According to DFT-PBE, V₂Se₈I [I422] has a density ρ of 4.780 g cm⁻³, a mean nearest-neighbour (NN) spacing of 2.485 angstrom, an a-axis lattice constant of 9.764 angstrom, a unit cell dimension c of 12.54 angstrom and an average nearest-neighbor distance at the 8-coordinate V site of 2.571 angstrom.

According to DFT-r2SCAN, Ag₂F₃ [R3̄c] has a density ρ of 5.961 g cm⁻³, a mean nearest-neighbour (NN) spacing of 2.279 angstrom, an a-axis lattice constant of 5.614 angstrom, a unit cell dimension c of 16.70 angstrom and an average nearest-neighbor distance at the 4-coordinate F site of 2.318 angstrom.

At the DFT-PBEsol level, ScAlO3 [R-3c] shows a density ρ of 4.228 g cm⁻³, a mean nearest-neighbour (NN) spacing of 1.912 angstrom, an a-axis lattice constant of 5.124 angstrom, a unit cell dimension c of 12.43 angstrom and an average nearest-neighbor distance at the 3-coordinate Sc site of 2.028 angstrom. In the lab, ScAlO3 (perovskite, Pnma) shows a density of 4.28 g/cm³.

At the DFT-r2SCAN level, FeBiO₃ [Pm3̄m] shows a density ρ of 8.990 g cm⁻³, a mean nearest-neighbour (NN) spacing of 2.093 angstrom, an a-axis lattice constant of 3.866 angstrom and an average nearest-neighbor distance at the 6-coordinate Fe site of 1.933 angstrom. As measured, FeBiO3 (R3c) has a density of 8.31 g/cm³ (polycrystal, pycnometer).

According to DFT-PBE, CoPdSi₂ [P2₁/m] has a density ρ of 6.888 g cm⁻³, a mean nearest-neighbour (NN) spacing of 2.328 angstrom, an a-axis lattice constant of 5.413 angstrom, a unit-cell edge length b of 3.292 angstrom, a unit cell dimension c of 5.996 angstrom and an angle β between the conventional lattice vectors a and c of 90.94 deg.

According to DFT-PBEsol, B31 NiSi has a density ρ of 6.098 g cm⁻³, a mean nearest-neighbour (NN) spacing of 2.266 angstrom, an a-axis lattice constant of 5.142 angstrom, a unit-cell edge length b of 3.319 angstrom, a unit cell dimension c of 5.539 angstrom and an average nearest-neighbor distance at the 10-coordinate Ni site of 2.463 angstrom. In the lab, NiSi (Pnma) shows a density of 5.97 g/cm³ (orthorhombic, calculated from X-ray lattice constants) and a = 5.18, b = 3.34, c = 5.62 Å (diffraction, on the paper's own axes).

At the DFT-PBEsol level, WTaGe₂Si₂ [P4/mmm] shows a density ρ of 10.74 g cm⁻³, a mean nearest-neighbour (NN) spacing of 2.647 angstrom, an a-axis lattice constant of 3.274 angstrom, a unit cell dimension c of 8.165 angstrom and an average nearest-neighbor distance at the 10-coordinate Ta site of 2.724 angstrom.

According to DFT-PBEsol, Cs2BiSbO4 [C2] (C2 order with 33% unlike pairs) has a density ρ of 5.796 g cm⁻³, a mean nearest-neighbour (NN) spacing of 2.256 angstrom, an a-axis lattice constant of 17.42 angstrom, a unit-cell edge length b of 9.506 angstrom, a unit cell dimension c of 7.016 angstrom and an angle β between the conventional lattice vectors a and c of 102.2 deg.

According to DFT-PBE, Nb3Sb [Pm-3n] (-0.8% uniaxial strain along [001]) has a density ρ of 9.049 g cm⁻³, a mean nearest-neighbour (NN) spacing of 2.711 angstrom, a minimum first-shell distance around Nb of 2.621 angstrom, a longest Nb bond length in the first coordination shell of 3.238 angstrom and a mean transverse normal strain of 0.194 %. When unstrained Nb3Sb (β-W, Pm-3n) is measured, the density is 9.126 g/cm³.

According to DFT-r2SCAN, MgPt [Pm-3m] has a density ρ of 11.84 g cm⁻³, a mean nearest-neighbour (NN) spacing of 2.714 angstrom, an a-axis lattice constant of 3.134 angstrom and a minimum pair distance r_min around Pt sites of 2.714 angstrom.

According to DFT-PBEsol, MnTe [P6₃/mmc] (uniaxial [112̄0] strain of -2%) (remark: not the ground state) has a density ρ of 7.340 g cm⁻³ and a mean transverse normal strain of 0.537 %. Experiment gives unstrained MnTe (α, NiAs type, P63/mmc) a density of 6.08 g/cm³ (293 K, X-ray unit cell volume).

According to DFT-r2SCAN, Sr₃Zr₃In₂C₂ [P4̄m2] has a density ρ of 5.494 g cm⁻³, a mean nearest-neighbour (NN) spacing of 2.595 angstrom, an a-axis lattice constant of 4.877 angstrom, a unit cell dimension c of 10.04 angstrom and an average nearest-neighbor distance at the 2-coordinate Zr site of 2.355 angstrom.

At the DFT-PBE level, bcc Rb shows a density ρ of 1.560 g cm⁻³, a mean nearest-neighbour (NN) spacing of 4.907 angstrom, an a-axis lattice constant of 5.666 angstrom and a minimum pair distance r_min around Rb sites of 4.907 angstrom. Experiment gives it a density of 1.53 g/cm³ (at STP) and a = 5.63 Å (bcc).

According to DFT-r2SCAN, ScAl₃O₆ [R3̄] has a density ρ of 3.763 g cm⁻³, a mean nearest-neighbour (NN) spacing of 1.879 angstrom, an a-axis lattice constant of 4.997 angstrom, a unit cell dimension c of 13.58 angstrom and an average nearest-neighbor distance at the 6-coordinate Sc site of 2.094 angstrom.

At the rev-vdW-DF2 level, HfMoTe₄ [P6̄m2] shows a density ρ of 7.910 g cm⁻³, a mean nearest-neighbour (NN) spacing of 2.813 angstrom, an a-axis lattice constant of 3.691 angstrom and an average nearest-neighbor distance at the 6-coordinate Hf site of 2.864 angstrom.

At the PBE+D3(BJ) level, Ga₄TeSe₃ [P3̄m1] (P3̄m1 configuration, 17% heteroatomic pairs) shows a density ρ of 5.146 g cm⁻³, a mean nearest-neighbour (NN) spacing of 2.492 angstrom, an a-axis lattice constant of 3.856 angstrom and a unit cell dimension c of 32.24 angstrom.

At the DFT-r2SCAN level, rock-salt CdTe [Fm-3m] shows a density ρ of 7.062 g cm⁻³, a mean nearest-neighbour (NN) spacing of 3.044 angstrom, an a-axis lattice constant of 6.089 angstrom and an average nearest-neighbor distance at the 6-coordinate Cd site of 3.044 angstrom. In experiments on CdTe (cubic, F-43m), the density is 5.85 g/cm³.

At the DFT-PBE level, ScAlN₂ [C2/m] shows a density ρ of 4.105 g cm⁻³, a mean nearest-neighbour (NN) spacing of 2.107 angstrom, an a-axis lattice constant of 10.12 angstrom, a unit-cell edge length b of 3.048 angstrom, a unit cell dimension c of 5.317 angstrom and an angle β between the conventional lattice vectors a and c of 99.47 deg.

At the DFT-PBEsol level, Cu3Au-type TiPt₃ shows a density ρ of 17.75 g cm⁻³, a mean nearest-neighbour (NN) spacing of 2.756 angstrom, an a-axis lattice constant of 3.898 angstrom and an average nearest-neighbor distance at the 12-coordinate Pt site of 2.756 angstrom. Measurements on it find a = 3.916 Å (experimental value quoted from earlier literature).

At the DFT-PBEsol level, In₃N₂Sb [I4̄m2] shows a density ρ of 6.602 g cm⁻³, a mean nearest-neighbour (NN) spacing of 2.301 angstrom, an a-axis lattice constant of 3.740 angstrom, a unit cell dimension c of 17.78 angstrom and an average nearest-neighbor distance at the 4-coordinate N site of 2.200 angstrom.

According to DFT-r2SCAN, Ta₂RuN₃ [P3] has a density ρ of 12.37 g cm⁻³, a mean nearest-neighbour (NN) spacing of 2.066 angstrom, an a-axis lattice constant of 5.183 angstrom, a unit cell dimension c of 5.830 angstrom and a mean first-shell distance at the Ru site of 2.141 angstrom.

According to DFT-PBE, Ba₂ZrRuO₆ [Fm3̄m] (-2% (001) biaxial strain) has a density ρ of 6.818 g cm⁻³, a mean nearest-neighbour (NN) spacing of 2.179 angstrom, a minimum first-shell distance around Ru of 1.983 angstrom, a longest Ru bond length in the first coordination shell of 2.044 angstrom and a strain perpendicular to the (001) plane of 1.227 %.

According to DFT-PBEsol, Cd2MgZnSe4 [P2221] has a density ρ of 5.010 g cm⁻³, a mean nearest-neighbour (NN) spacing of 2.526 angstrom, an a-axis lattice constant of 5.949 angstrom, a unit-cell edge length b of 11.86 angstrom, a unit cell dimension c of 5.923 angstrom and an average nearest-neighbor distance at the 4-coordinate Se site of 2.572 angstrom.

According to DFT-PBEsol, Zn₅Se₄Te [Imm2] has a density ρ of 5.455 g cm⁻³, a mean nearest-neighbour (NN) spacing of 2.458 angstrom, an a-axis lattice constant of 4.053 angstrom, a unit-cell edge length b of 20.26 angstrom, a unit cell dimension c of 5.712 angstrom and an average nearest-neighbor distance at the 4-coordinate Zn site of 2.481 angstrom.